First-principles data

monoclinic In2Si2O7 (space group #11), ε_[100] = -0.75%, uniaxial | DFT-PBEsol | average volume per atom 12 Å³ per atom; vs measured: unstrained In2Si2O7 (C2/m): volume 11.89 Å³/atom (300 K, diffraction)
tetragonal gallium aluminum arsenide GaAlAs2 (space group #115) | DFT-r2SCAN | average volume per atom 23 Å³ per atom
HfTiZr2Se8 (space group C2) | rev-vdW-DF2 | average volume per atom 24 Å³ per atom
monoclinic CrSbS2 (space group #12) | DFT-PBEsol (remark: doubtful: it relaxed to a cell whose proportions differ from the given one's by over 8%) | average volume per atom 20 Å³ per atom
hexagonal Nb2SiC (space group #194), (0001) biaxial strain, ε = +2% | OFR2 | average volume per atom 14 Å³ per atom
Ag13In3 (space group Amm2), +2% uniaxial strain along [100] | MACE-MPA-0 (machine-learned potential) | average volume per atom 19 Å³ per atom
Pt4Cu5Al3 (space group P3m1) | DFT-r2SCAN | average volume per atom 13 Å³ per atom
Cu2Ni3Sn2 (space group C2/m), at 6 GPa | vdW-DF2 | average volume per atom 17 Å³ per atom
tetragonal MgLa2Li3Al4 intermetallic (space group #115) | PET-OMAD-S (machine-learned potential) | average volume per atom 21 Å³ per atom
simple cubic Si, (001) biaxial strain, ε = +1.5% | optB88-vdW (remark: doubtful: the k-mesh, or the interpolation on it, may be too coarse) | average volume per atom 18 Å³ per atom; vs measured: unstrained Si (Fd-3m): volume 20.02 Å³/atom (298 K, diffraction)
orthorhombic yttrium nickel sulfide YNiS3 (space group #62), (001) biaxial strain, ε = -2% | DFT-PBEsol | average volume per atom 17 Å³ per atom
rhombohedral Hg5Mg2Se2Te5 (space group #160) | DFT-PBEsol | average volume per atom 32 Å³ per atom